According to LAK, wulfenite (MoO4Pb) (remark: without LO-TO splitting) has a highest phonon wavenumber at q = 0 (without LO–TO splitting) of 880 cm⁻¹. As measured, it has a highest zone-centre phonon of 876 cm⁻¹ (tetragonal wulfenite, powder, Raman spectroscopy).
At the MS2 level, Ga4SnS7 [Pc] shows a unit-cell edge length a of 7.304 Å, a cell parameter along the b axis of 6.423 Å, a lattice constant c of 12.510 Å and an interaxial angle β of 106.08 deg. When it is measured, a = 7.269, b = 6.361, c = 12.408 Å (293 K, X-ray diffraction, on the paper's own axes).
At the MS2 level, H3NaO6Se2 [P21/c] shows a volume of 12.2 A^3/atom.
At the PBE+D3 level, CuFeSe2 [P-42m] (remark: D3 may have made this false; in its own antiferromagnetic order) shows a total magnetic moment per atom of 0.00 μ_B/atom.
According to BEEF-vdW, EuGeKS4 [P21] (remark: the same as without the splitting, since it is a metal in BEEF-vdW) has a maximum phonon frequency at Γ with the non-analytical term correction of 383 cm⁻¹.
At the DFT-HSE06 level, BaF4Zn [Cmc21] shows an ε_s of 13.1.
At the optB86b-vdW level, CSnZr2 MAX phase shows a C33 of 243 GPa, a C44 of 96.1 GPa and a C66 of 83.4 GPa.
According to MS2, hcp Er has a volume of 29.4 A^3/atom. Measurements on Er (P63/mmc) find a volume of 30.64 Å³/atom (diffraction).
According to revPBE, cubic perovskite F3KMg has a maximum phonon frequency at Γ with the non-analytical term correction of 488 cm⁻¹.
According to B3LYP, Tb3Fe5O12 [Ia-3d] has an isotropic shear modulus of 77.2 GPa, an E (polycrystalline average) of 199 GPa, an orientation-averaged Poisson's ratio of 0.289, a C11 of 260 GPa, a C12 of 106 GPa and a C13 of 106 GPa.
According to revPBE, KO6Te2Y [Pnma] has a volume of 20.0 A^3/atom. In the lab, it shows a volume of 17.39 Å³/atom (298 K, diffraction).
At the r2SCANh level, BaCrO4 [Pnma] shows a formation energy from the elements of -2.48 eV/atom. When it is measured, the formation enthalpy is -2.4978 eV/atom (298 K).